First-principles data

PET-OMat-S (machine-learned potential) run on Au4PbGeP4 [Amm2], +2.25% biaxial strain in the (010) plane, other dimensions held finished: strain energy = 15.00 meV/atom, half-trace of the in-plane stress tensor (compression negative) = 4.742 GPa
DFT-PBE run on CoRu3 [P-6m2] (remark: doubtful) finished: calculated density = 11.51 g/cm3, average nearest-neighbour interatomic distance = 2.600 Å, lattice parameter a = 2.669 Å, c-axis lattice parameter = 8.467 Å, Ru-site bond length averaged over the 12 nearest neighbours = 2.650 Å
DFT-PBE run on Cs2SnF6 [P-3m1] finished: conduction-band effective mass = 0.66 m_0
DFT-PBEsol run on CdH2O2, free-standing 2D crystal finished: E_vac − E_VBM = 4.32 eV
DFT-PBE run on InAl3As4 [P-43m], +1.5% uniaxial strain along [001] finished: conduction-band effective mass = 0.08 m_0
DFT (LDA) run on Ni2AgSn [Fm-3m], -1.5% uniaxial strain along [111] finished: DOS within ~0.2 eV of EF = 0.536 states/eV per atom, avg. Fermi velocity vF = 6.402 10⁵ m/s, strain energy = 2.243 meV/atom, longitudinal stress in uniaxial tension (+) or compression (−) = -3.636 GPa
r2SCAN+D3(BJ) run on WHfS3Te [P3m1] finished: calculated density = 7.444 g/cm3, average nearest-neighbour interatomic distance = 2.527 Å, lattice parameter a = 3.487 Å, c-axis lattice parameter = 12.42 Å, Hf-site bond length averaged over the 3 nearest neighbours = 2.470 Å
HSE06@PBE run on Sr2HfSnO6 [P4/mmm] finished: calculated lowest direct bandgap = 4.497 eV
LAK run on GaBAl4N6 [Cm] finished: conduction-band effective mass = 0.35 m_0
DFT-PBEsol run on marcasite-type RuAs2, +1.5% uniaxial strain along [010] finished: cell volume per atom = 16.7 Å³/atom; vs measured: unstrained RuAs2 (Pnnm): volume = 16.61 Å³/atom (diffraction)
BLYP run on Ta [Im-3m], +1.6% uniaxial strain along [110] finished: DOS within ~0.2 eV of EF = 1.449 states/eV per atom, avg. Fermi velocity vF = 5.642 10⁵ m/s, strain energy = 2.268 meV/atom, longitudinal stress in uniaxial tension (+) or compression (−) = 2.198 GPa
optB86b-vdW run on ordered In0.5Al0.5N [I-42d] finished: calculated lowest direct bandgap = 1.310 eV; vs measured: In0.5Al0.5N (alloy, wurtzite, P63mc): optical gap = 2.56 eV (film, sputtered on sapphire, degenerate n-type 10^20-10^21 cm-3, Burstein-Moss shifted)
HSE06@PBE run on ordered Ge0.5Si0.5O2 [F-43m] finished: calculated lowest direct bandgap = 6.204 eV
DFT-PBE run on CsCl-type RuAl, -1.2% uniaxial strain along [110] finished: cell volume per atom = 13.5 Å³/atom; vs measured: unstrained RuAl (Pm-3m): volume = 13.39 Å³/atom (diffraction)
rSCAN run on Al2NP [P-6m2] finished: calculated Eg = 0.00 eV
DFT-PBEsol run on ordered Sn0.25Si0.75O2 [Cmmm] finished: cell volume per atom = 8.9 Å³/atom
MACE-MPA-0 (machine-learned potential) run on In2GeSiO7 [Cm], +1.5% biaxial strain in the (100) plane finished: cell volume per atom = 13.1 Å³/atom
DFT-PBE run on PtNi3SiGe3 [Pm], +1.6% biaxial strain in the (001) plane finished: cell volume per atom = 14.5 Å³/atom
AM05 run on TaSi3C4 [Cm], +1.5% biaxial strain in the (100) plane finished: DOS within ~0.2 eV of EF = 0.196 states/eV per atom
DFT-r2SCAN run on Ruddlesden-Popper Sr2ZrO4, -1.5% biaxial strain in the (001) plane finished: calculated lowest direct bandgap = 4.026 eV
DFT-PBE run on K2VSbO6 [Fm-3m], at 9 GPa finished: lattice parameter a = 7.730 Å, calculated density = 4.988 g/cm3, average nearest-neighbour interatomic distance = 2.061 Å, V-site bond length averaged over the 6 nearest neighbours = 1.879 Å
Stillinger-Weber (force field) run on ordered Cd0.5Hg0.5S0.5Te0.5 [R3m], +1.5% shear strain between [1-100] and [0001] finished: strain energy = 0.401 meV/atom, shear stress = 0.294 GPa
DFT-PBEsol run on BaSr2Hf3O9 [P4/mmm] finished: calculated density = 7.878 g/cm3, average nearest-neighbour interatomic distance = 2.220 Å, lattice parameter a = 4.115 Å, c-axis lattice parameter = 12.35 Å, Hf-site bond length averaged over the 6 nearest neighbours = 2.058 Å
SCAN run on wurtzite InN [P63mc], +1.2% biaxial strain in the (0001) plane finished: strain energy = 2.839 meV/atom, half-trace of the in-plane stress tensor (compression negative) = 2.809 GPa